Calculated properties

[MS2] PbCsI2Br (Pnma, orthorhombic): lattice constant a = 8.965 Å, lattice constant b = 11.667 Å, lattice constant c = 8.670 Å
[DFT-PBE] L21 InTiPd2: lattice constant a = 6.456 Å [measured: a = 6.365 Å]
[OFR2] zinc-blende ZnS: lattice constant a = 5.357 Å [measured: a = 5.42 Å (zinc blende, 300 K)]
[DFT (LDA)] antifluorite Na2O: lattice constant a = 5.405 Å [measured: a = 5.56 Å (cF12)]